{"formula": "α-Sn", "sg": "Fd-3m", "lab value": "Sn (diamond cubic (alpha-Sn), Fd-3m): highest zone-centre phonon = 198 cm⁻¹ (film, 300 K, Raman spectroscopy)", "xc": "DFT (LDA)", "remark": "without LO-TO splitting", "highest phonon wavenumber at q = 0 (without LO–TO splitting) [cm^-1]": 196}
{"formula": "In3GaSe2S2", "sg": "P3m1", "case": "-3% biaxial strain in the (0001) plane, other dimensions held", "xc": "PET-OMat-S+D3(BJ) (machine-learned potential)", "remark": "without LO-TO splitting", "highest phonon wavenumber at q = 0 (without LO–TO splitting) [cm^-1]": 310}
{"formula": "CdBrI", "case": "sheet, +0.8% biaxial strain in its plane", "xc": "WC", "remark": "without LO-TO splitting", "highest phonon wavenumber at q = 0 (without LO–TO splitting) [cm^-1]": 168}
{"formula": "LiNa3O2", "sg": "R-3m", "xc": "SevenNet-l3i5 (machine-learned potential)", "remark": "without LO-TO splitting", "highest phonon wavenumber at q = 0 (without LO–TO splitting) [cm^-1]": 755}